According to DFT (PBEsol), hexagonal molybdenum titanium nitride MoTiN2 [P-6m2, No. 187] (lattice fixed to that of HfTiN2) has a DOS within ~0.2 eV of EF of 0.688 states/eV per atom, a mean Fermi velocity ⟨vF⟩ of 3.175 10⁵ m/s, a directionally averaged bare plasma frequency of 4.496 eV, an ωp (basal plane) of 4.554 eV, a Drude plasma energy ħω_p along the c axis of 4.380 eV and a bulk resistivity × MFP, directional mean of 8.449 10⁻¹⁶ Ω m².
According to r2SCAN meta-GGA, hcp Ag [P63/mmc, No. 194] ([1-100] axis strained uniaxially by +3%) has a DOS within ~0.2 eV of EF of 0.274 states/eV per atom, a mean Fermi velocity ⟨vF⟩ of 13.83 10⁵ m/s, a directionally averaged bare plasma frequency of 9.181 eV, a bulk resistivity × MFP, directional mean of 8.555 10⁻¹⁶ Ω m² and a σ_uniaxial (tensile > 0) of 2.587 GPa. Measurements on unstrained Ag (Fm-3m) find a plasma energy of 9.2 eV (Drude plasma energy).
At the r2SCAN meta-GGA level, fcc Al shows a DOS within ~0.2 eV of EF of 0.367 states/eV per atom, a mean Fermi velocity ⟨vF⟩ of 14.91 10⁵ m/s, a directionally averaged bare plasma frequency of 12.33 eV and a bulk resistivity × MFP, directional mean of 5.406 10⁻¹⁶ Ω m². Experimentally, it has a plasma energy of 15 eV and a product of resistivity and mean free path of 7.6 10⁻¹⁶ Ω m² (single crystal, by Fuchs' model, residual resistivity against thickness).
According to MS2, B2 RuHf [Pm-3m, No. 221] has a DOS within ~0.2 eV of EF of 0.196 states/eV per atom and a mean Fermi velocity ⟨vF⟩ of 8.468 10⁵ m/s.
According to DFT (PBEsol), rhombohedral CdGeN2 [R3m, No. 160] has a DOS within ~0.2 eV of EF of 0.139 states/eV per atom, a GH of 45.81 GPa, a Young's modulus (Voigt–Reuss–Hill average) of 123.0 GPa, an elastic modulus C11 of 176.1 GPa, an elastic modulus C12 of 91.48 GPa and an elastic modulus C13 of 91.78 GPa.
According to DFT (PBE), AlB2-type YB2 (+1.5% (10-10) biaxial strain) has a DOS within ~0.2 eV of EF of 0.330 states/eV per atom and a mean Fermi velocity ⟨vF⟩ of 5.998 10⁵ m/s.
According to r2SCAN meta-GGA, rock-salt YS (at p = 1.5 GPa) has a DOS within ~0.2 eV of EF of 0.431 states/eV per atom and a mean Fermi velocity ⟨vF⟩ of 9.161 10⁵ m/s.
According to DFT (PBEsol), D022-Ga3Ti has a DOS within ~0.2 eV of EF of 0.356 states/eV per atom, a mean Fermi velocity ⟨vF⟩ of 5.559 10⁵ m/s, a directionally averaged bare plasma frequency of 4.660 eV, an ωp (basal plane) of 4.824 eV, a Drude plasma energy ħω_p along the c axis of 4.316 eV and a bulk resistivity × MFP, directional mean of 14.22 10⁻¹⁶ Ω m².
According to r2SCAN meta-GGA, shandite-type Ni3Sn2S2 [R-3m] (at 7.5 GPa) has a DOS within ~0.2 eV of EF of 0.406 states/eV per atom.
According to DFT-LDA, TiSi [Fm-3m] has a DOS within ~0.2 eV of EF of 0.300 states/eV per atom, a mean Fermi velocity ⟨vF⟩ of 3.596 10⁵ m/s, a directionally averaged bare plasma frequency of 2.587 eV and a bulk resistivity × MFP, directional mean of 33.69 10⁻¹⁶ Ω m².
At the r2SCAN+rVV10+SOC level, trigonal tungsten aluminum nitride WAlN2 [P3m1, No. 156] shows a DOS within ~0.2 eV of EF of 0.636 states/eV per atom and a mean Fermi velocity ⟨vF⟩ of 2.382 10⁵ m/s.
At the DFT (PBEsol) level, tetragonal hafnium cobalt silicide HfCo2Si2 [I4/mmm, No. 139] shows a DOS within ~0.2 eV of EF of 0.509 states/eV per atom, a GH of 114.4 GPa, a Young's modulus (Voigt–Reuss–Hill average) of 289.9 GPa, an elastic modulus C11 of 327.2 GPa, an elastic modulus C12 of 141.0 GPa and an elastic modulus C13 of 142.8 GPa.
At the DFT (PBEsol) level, cubic Pt2La intermetallic [Fd-3m, No. 227] (lattice fixed to that of Mg2La) (remark: doubtful) shows a DOS within ~0.2 eV of EF of 0.514 states/eV per atom.
According to TPSS, hexagonal BP [P63/mmc, No. 194] has a DOS within ~0.2 eV of EF of 0.264 states/eV per atom and a mean Fermi velocity ⟨vF⟩ of 10.59 10⁵ m/s.
At the GFN1-xTB (tight binding) level, hexagonal titanium sulfide TiS [P-6m2, No. 187] shows a DOS within ~0.2 eV of EF of 2.061 states/eV per atom and a mean Fermi velocity ⟨vF⟩ of 0.609 10⁵ m/s.
According to TPSS, L12 Al3Sc has a DOS within ~0.2 eV of EF of 0.312 states/eV per atom and a mean Fermi velocity ⟨vF⟩ of 7.639 10⁵ m/s.
At the revPBE level, Ga [Cmce] (at 20 GPa) shows a DOS within ~0.2 eV of EF of 0.140 states/eV per atom.
According to DFT (PBEsol), nickeline (NiAs) (at p = 10 GPa) has a DOS within ~0.2 eV of EF of 0.497 states/eV per atom, a directionally averaged bare plasma frequency of 6.813 eV, an ωp (basal plane) of 6.761 eV, a Drude plasma energy ħω_p along the c axis of 6.916 eV, a bulk resistivity × MFP, directional mean of 8.049 10⁻¹⁶ Ω m² and an in-plane ρλ product of 8.332 10⁻¹⁶ Ω m².
At the r2SCAN meta-GGA level, cubic Mo [Im-3m, No. 229] (at p = 10 GPa) shows a DOS within ~0.2 eV of EF of 0.558 states/eV per atom, a mean Fermi velocity ⟨vF⟩ of 8.539 10⁵ m/s, a directionally averaged bare plasma frequency of 9.044 eV and a bulk resistivity × MFP, directional mean of 5.942 10⁻¹⁶ Ω m². Experiment gives Mo (Im-3m) a product of resistivity and mean free path of 7.7 10⁻¹⁶ Ω m² (film, 295 K, by Fuchs' model, Fuchs-Sondheimer fit of resistivity against thickness). Experiment gives Mo (Im-3m) at ambient pressure a plasma energy of 7.2 eV (295 K, Drude fit).
At the DFT (PBEsol) level, CaSn [Cmcm] shows a DOS within ~0.2 eV of EF of 0.502 states/eV per atom, a mean Fermi velocity ⟨vF⟩ of 4.210 10⁵ m/s, a directionally averaged bare plasma frequency of 3.075 eV and a bulk resistivity × MFP, directional mean of 25.77 10⁻¹⁶ Ω m².
According to DFT-LDA, antiperovskite La3InN [Pm-3m] has a DOS within ~0.2 eV of EF of 0.510 states/eV per atom.
At the DFT-LDA level, AlB2-type MgB2 (at p = 20 GPa) shows a DOS within ~0.2 eV of EF of 0.217 states/eV per atom, a mean Fermi velocity ⟨vF⟩ of 8.760 10⁵ m/s, a directionally averaged bare plasma frequency of 7.652 eV, an ωp (basal plane) of 7.627 eV, a Drude plasma energy ħω_p along the c axis of 7.701 eV and a bulk resistivity × MFP, directional mean of 8.051 10⁻¹⁶ Ω m². Experiment gives MgB2 (P6/mmm) a plasma energy of 6.3 eV (roughly, along c, from the spectral weight below 1.7 eV, at room temperature, by ellipsometry and reflectivity, on a single crystal). Experiment gives MgB2 (P6/mmm) at ambient pressure a plasma energy of 6.3 eV (in the basal plane, 295 K, ellipsometry and reflectivity).
According to DFT (PBE), orthorhombic barium germanide BaGe [Cmcm, No. 63] has a DOS within ~0.2 eV of EF of 0.346 states/eV per atom.
At the RPBE level, Nb2VN3 [P-6m2] shows a DOS within ~0.2 eV of EF of 0.140 states/eV per atom.